Crystal	Symmetry	System	expt.	Theory	Remark	Result
(100) TaW surface	Cmmm	4.8 Å film	-	PBEsol	-	mean nearest-neighbour distance 2.647 Å; vertical distance between the film's topmost and bottommost nuclei 2.898 Å; minimum atomic pair distance r<sub>min</sub> 2.624 Å
SrTiO<sub>3</sub> (strontium titanate)	P4/mmm	N substitutional on O (N<sub>O</sub>) (site 2 of 2), under +1% of biaxial strain in the (001) plane, 5.56% N	-	AM05	-	net magnetic moment of the simulation cell (spin only) 1 μB; highest spin magnetic moment among all atomic sites 0.532 μB
ordered InAl<sub>0.5</sub>Ga<sub>0.5</sub>O<sub>3</sub>	R3	neutral native O interstitial (O<sub>i</sub>), 40-atom cell	-	PBE0@PBE	-	calculated largest gap near E<sub>F</sub> 4.407 eV; calculated highest occupied to lowest unoccupied eigenvalue gap 4.407 eV
Pt<sub>6</sub>GeGa<sub>2</sub>	P-6	-	-	PET-MAD-S 1.6 (machine-learned potential)	-	elastic tensor component C<sub>44</sub> 57.12 GPa; largest normal-mode wavenumber at the simulation cell's Brillouin-zone center 249.3 cm^-1; isotropic Poisson ratio (VRH) 0.437
Ca<sub>2</sub>Ge (dicalcium germanide)	I4/mmm	La substitutional on Ca (La<sub>Ca</sub>), under +1.5% of biaxial strain in the (001) plane, 1 in 16	-	PBE	-	a 5.174 Å; lattice parameter c 7.193 Å; average nearest-neighbor distance at the 4-coordinate dopant site 3.125 Å; change in average atomic volume 0.129 %
BiSbSeTe2	R3m	sheet, 1 layer	-	PET-MAD-S 1.6+D3(BJ) (machine-learned potential)	-	cleaving energy 0.35 J/m²
(0001) ScCd<sub>3</sub> surface	P6<sub>3</sub>/mmc	7.2 Å film	-	r2SCAN	-	surface energy γ 0.89 J/m²
AuInTe2	R3m	-	-	PET-OMat-S (machine-learned potential)	-	bulk modulus 29 GPa
NbSi2	P3212	-	-	r2SCAN	-	D(E) averaged from about 0.4 eV below to about 0.4 eV above E<sub>F</sub> 0.307 states/eV per atom
TiCr<sub>3</sub>Fe<sub>4</sub>S<sub>8</sub>	P-3m1	-	-	RPBE	not the ground state; doubtful: the average over energy may be far from the value at the Fermi level itself, and can even change the other way	spin polarization around the Fermi energy -76.73 %
(010) ordered Sc<sub>0.5</sub>Al<sub>0.5</sub>N surface	Pna2<sub>1</sub>	10.3 Å film	-	PBEsol	-	calculated band gap E<sub>g</sub> 2.41 eV
Al<sub>2</sub>O<sub>3</sub> (alumina)	R-3	neutral Al vacancy defect (Vac<sub>Al</sub>) (site 3 of 3), 40-atom cell, Al-rich	-	SCAN	doubtful: it includes the strain energy of another functional's geometry	defect formation energy 11.67 eV
M'-YTaO4	P2/c	-	a = 5.11, c = 5.292 Å (XRD, on the paper's own axes)	PBE	-	a 5.138 Å; lattice parameter b 5.523 Å; lattice parameter c 5.326 Å
GaAl2PAs2	P3m1	(11-20) surface, 7.9 Å film	-	SevenNet-l3i5 (machine-learned potential)	-	surface energy γ 0.69 J/m²
Sc<sub>3</sub>Ta<sub>3</sub>Al<sub>2</sub>N<sub>2</sub>	Amm2	Zn substitutional on Al (Zn<sub>Al</sub>) (11-fold site), 1 in 6	-	SevenNet-l3i5 (machine-learned potential)	-	ΔE<sub>sub</sub> 0.38 eV
NbMoSe<sub>4</sub>	P-6m2	Bi substitutional on Se (Bi<sub>Se</sub>) (next to 3 Mo), 25% Bi	-	LDA	-	D(E) averaged from about 0.4 eV below to about 0.4 eV above E<sub>F</sub> 0.697 states/eV per atom